MACE-MPA-0 (machine-learned potential) predicts that the (001) surface of Pd2B (Pnnm) (4.7 Å film) has a surface energy of 1.7 J/m².
r²SCAN gives Zr2MoGe2 (P4/mbm) a ν (Hill average) of 0.303.
EV93 predicts that Pb4SnSSe4 (I4/m) has an electron effective mass of 0.16 m_0.
r²SCAN predicts that Pb_In in Hf2Ir2Co2InGa (P-4m2) (1-in-4 replacement) has an electronic DOS in a window of about ±0.4 eV centered on the Fermi energy of 0.299 states/eV per atom, an electron spin polarization in an energy window around E_F of 71.94 %, a cell spin magnetic moment of 9.122 Bohr magnetons and a maximum spin magnetic moment on a single atom of 1.387 Bohr magnetons.
LDA gives In7As2Sb5 (C2/m) an electronic DOS in a window of about ±0.4 eV centered on the Fermi energy of 0.568 states/eV per atom.
vdW-DF-cx gives Pd3Ag(0001) surface (P6_3/mmc) (film 9.1 angstroms in thickness) a workfunction of 5.2 eV.
GGA-PBEsol predicts that CdHg3ZnTe5(100) surface (Imm2) (film 9.1 angstroms in thickness) has an electron affinity χ of 4.2 eV.
r2SCAN+D3(BJ) predicts that MgMoO4 (C2/c) has a theoretical electronic band gap of 3.4 eV. In the lab, MgMoO4 (C2/m) shows a band gap of 4.97 eV (single crystal, optical absorption edge).